Nb2CN (P-3m1) by SCAN -> average DOS within approximately ±0.4 eV of the Fermi level 0.368 states/eV per atom
Sn3Ge3N8 (R3), neutral Ge vacancy, 28-atom cell by DFT (PBE) (remark: doubtful: the moment doesn't fit the electron count, so bands are partly filled on this k-mesh) -> net spin magnetization integrated over the cell 2.79 μ_B, maximum spin magnetic moment on a single atom 0.469 μ_B
AlIn4P3As2 (Cm), neutral phosphorus vacancy (next to 1 Al and 3 In), calculated in a cell of 30 atoms by DFT (r2SCAN) (remark: doubtful) -> net spin magnetization integrated over the cell 0.333 μ_B, maximum spin magnetic moment on a single atom 0.028 μ_B
MnCdCl4 (P2/m), 2D form, 2-layer slab by hybrid DFT (HSE06) -> calculated electronic band gap 4.45 eV
Al2Ga (001) (I4/mmm), 17.6 Å thin film by SCAN -> average DOS within approximately ±0.2 eV of the Fermi level 0.382 states/eV per atom
Al4Ru8NbTaTi2 (I4/mmm) by PET-OMat-S (machine-learned potential) -> bulk modulus K 215 GPa
La2TiMoN4 (P-6m2), neutral C interstitial, 32-atom cell by DFT (PBEsol) -> average DOS within approximately ±0.4 eV of the Fermi level 0.286 states/eV per atom
In2CuO4 (Fd-3m), neutral oxygen self-interstitial, pure-element reservoirs, 28-atom supercell by MACE-MPA-0 (machine-learned potential) -> E_f 1.42 eV
CdGeHf2Cl12 (R-3m) by DFT (LDA) (remark: doubtful: it includes the strain energy of another functional's geometry) -> heat of formation -1.60 eV/atom
AlAg (R-3m) by DFT (PBE) -> mean atomic volume 17.0 Å^3/atom; vs expt.: volume 17.18 Å³/atom (diffraction)
Si (111), 12.6-Å-thick slab passivated with hydrogen by HSE06@PBE -> calculated electronic band gap 1.60 eV; vs expt.: bulk Si (diamond structure, Fd-3m): band gap 1.12 eV
AlIn4Sb4As (P1) by DFT (PBE) -> mean separation ⟨d⟩ between arsenic and its 4 closest neighbors 2.657 Å